{"compound": "TiMo", "space_group": "Pm-3m", "system": "on the lattice of WMo", "method": "EAM (force field)", "remark": "without LO-TO splitting", "ω_max(Γ) [1/cm]": 261}
{"compound": "Cd2Hg5S7", "space_group": "R3m", "method": "PET-MAD-S 1.6 (machine-learned potential)", "remark": "without LO-TO splitting", "ω_max(Γ) [1/cm]": 285}
{"compound": "cubic strontium titanate", "system": "+2% [001] uniaxial strain", "method": "rigid-ion Morse (force field)", "remark": "without LO-TO splitting", "ω_max(Γ) [1/cm]": 692, "observed": "unstrained SrTiO3 (cubic perovskite, Pm-3m): highest zone-centre phonon = 546 cm⁻¹ (earlier experimental reports)"}
{"compound": "GaP", "space_group": "F-43m", "system": "on the lattice of InP", "method": "DFT-PBEsol", "remark": "without LO-TO splitting", "ω_max(Γ) [1/cm]": 261, "observed": "unstrained GaP (zincblende, F-43m): highest zone-centre phonon = 365 cm⁻¹ (quoted experimental phonon frequency)"}
{"compound": "niobium dicarbide", "space_group": "No. 191", "system": "same cell size and shape as NbB2", "method": "PET-OMAD-S (machine-learned potential)", "remark": "without LO-TO splitting", "ω_max(Γ) [1/cm]": 486}
{"compound": "Sn2HfSiO8", "space_group": "No. 65", "system": "+1.5% (001) biaxial strain", "method": "DFT-PBEsol", "remark": "without LO-TO splitting", "ω_max(Γ) [1/cm]": 772}
{"compound": "zinc telluride", "system": "+1.6% (001) biaxial strain", "method": "PBE+D3(BJ)", "remark": "without LO-TO splitting", "ω_max(Γ) [1/cm]": 195, "observed": "unstrained ZnTe (zinc blende, F-43m): highest zone-centre phonon = 177 cm⁻¹ (single crystal, 300 K, off-resonance Raman)"}
{"compound": "tin nitride", "space_group": "No. 159", "method": "DFT-PBEsol", "remark": "without LO-TO splitting", "ω_max(Γ) [1/cm]": 754}
{"compound": "MoSTe", "space_group": "No. 160", "system": "-3% (0001) biaxial strain", "method": "PET-OMAD-S+D3(BJ) (machine-learned potential)", "remark": "without LO-TO splitting", "ω_max(Γ) [1/cm]": 428}
{"compound": "ZnCd2SeTe2", "space_group": "No. 156", "method": "Stillinger-Weber (force field)", "remark": "without LO-TO splitting", "ω_max(Γ) [1/cm]": 269}
{"compound": "hexagonal hafnium diboride", "system": "+0.8% [0001] uniaxial strain", "method": "DFT-r2SCAN", "remark": "without LO-TO splitting", "ω_max(Γ) [1/cm]": 828}
{"compound": "AlInCu2O4", "space_group": "No. 12", "system": "-1% (001) biaxial strain", "method": "SevenNet-0 (machine-learned potential)", "remark": "without LO-TO splitting", "ω_max(Γ) [1/cm]": 685}
{"compound": "ordered AlP0.25Sb0.75", "space_group": "No. 25", "system": "-1% (001) biaxial strain", "method": "PET-OMat-S (machine-learned potential)", "remark": "without LO-TO splitting", "ω_max(Γ) [1/cm]": 389}
{"compound": "SnRbCsCl6", "space_group": "No. 216", "method": "DFT-PBE", "remark": "without LO-TO splitting", "ω_max(Γ) [1/cm]": 282}
{"compound": "wurtzite InAs", "space_group": "P63mc", "method": "r2SCAN+D4", "remark": "without LO-TO splitting", "ω_max(Γ) [1/cm]": 215, "observed": "InAs (P63mc): highest zone-centre phonon = 217.2 cm⁻¹ (nanostructure, 78 K, Raman scattering)"}
{"compound": "TaTi2C2N", "space_group": "No. 107", "method": "PET-OMat-S (machine-learned potential)", "remark": "without LO-TO splitting", "ω_max(Γ) [1/cm]": 657}
{"compound": "Zn2Cd3Mg3O8", "space_group": "No. 25", "method": "MACE-MPA-0 (machine-learned potential)", "remark": "without LO-TO splitting", "ω_max(Γ) [1/cm]": 530}
{"compound": "ordered In0.5Ga0.5As", "space_group": "No. 156", "system": "-1% (10-10) biaxial strain", "method": "DFT-PBE", "remark": "without LO-TO splitting", "ω_max(Γ) [1/cm]": 238}
{"compound": "GeTiO3", "space_group": "No. 148", "method": "DFT-PBEsol", "remark": "without LO-TO splitting", "ω_max(Γ) [1/cm]": 676}
{"compound": "ZnCdK2As2", "space_group": "No. 187", "method": "PET-OMat-S (machine-learned potential)", "remark": "without LO-TO splitting", "ω_max(Γ) [1/cm]": 216}
{"compound": "CdMgSSe", "space_group": "No. 25", "method": "DFT-PBE", "remark": "without LO-TO splitting", "ω_max(Γ) [1/cm]": 318}
{"compound": "GaYP2", "space_group": "P3m1", "method": "PET-MAD-S 1.6+D3(BJ) (machine-learned potential)", "remark": "without LO-TO splitting", "ω_max(Γ) [1/cm]": 357}
{"compound": "MnAuKS2", "space_group": "No. 119", "method": "DFT-PBEsol", "remark": "not the ground state; without LO-TO splitting", "ω_max(Γ) [1/cm]": 264}
{"compound": "ZnHgTe2", "space_group": "R3m", "system": "+2% biaxial strain in the (0001) plane", "method": "PET-OMAD-S (machine-learned potential)", "remark": "without LO-TO splitting", "ω_max(Γ) [1/cm]": 173}
{"compound": "Cu2NCl", "space_group": "C2", "method": "PET-MAD-S 1.6 (machine-learned potential)", "remark": "without LO-TO splitting", "ω_max(Γ) [1/cm]": 584}
{"compound": "chalcopyrite silver gallium sulfide", "method": "DFT-PBEsol", "remark": "without LO-TO splitting", "ω_max(Γ) [1/cm]": 352, "observed": "highest zone-centre phonon = 368 cm⁻¹ (a transverse E mode)"}
{"compound": "epsilon-FeSi", "space_group": "P213", "method": "SevenNet-0 (machine-learned potential)", "remark": "without LO-TO splitting", "ω_max(Γ) [1/cm]": 401, "observed": "highest zone-centre phonon = 454 cm⁻¹ (cubic B20, single crystal, 4 K, far-infrared reflectivity)"}
{"compound": "SnInScSiO7", "space_group": "No. 1", "method": "MACE-MPA-0 (machine-learned potential)", "remark": "without LO-TO splitting", "ω_max(Γ) [1/cm]": 910}
{"compound": "ordered In0.5Ga0.5N", "space_group": "No. 156", "system": "-3% [1-100] uniaxial strain", "method": "DFT-PBE", "remark": "without LO-TO splitting", "ω_max(Γ) [1/cm]": 628}
{"compound": "AlGa2ScO6", "space_group": "No. 187", "method": "r2SCAN+rVV10", "remark": "without LO-TO splitting", "ω_max(Γ) [1/cm]": 846}
{"compound": "ordered TiSe1.5S1.5", "system": "two-dimensional (2D) nanosheet", "method": "DFT-PBE", "remark": "without LO-TO splitting", "ω_max(Γ) [1/cm]": 543}
{"compound": "Co2PI", "space_group": "No. 187", "method": "PET-OMat-S (machine-learned potential)", "remark": "without LO-TO splitting", "ω_max(Γ) [1/cm]": 332}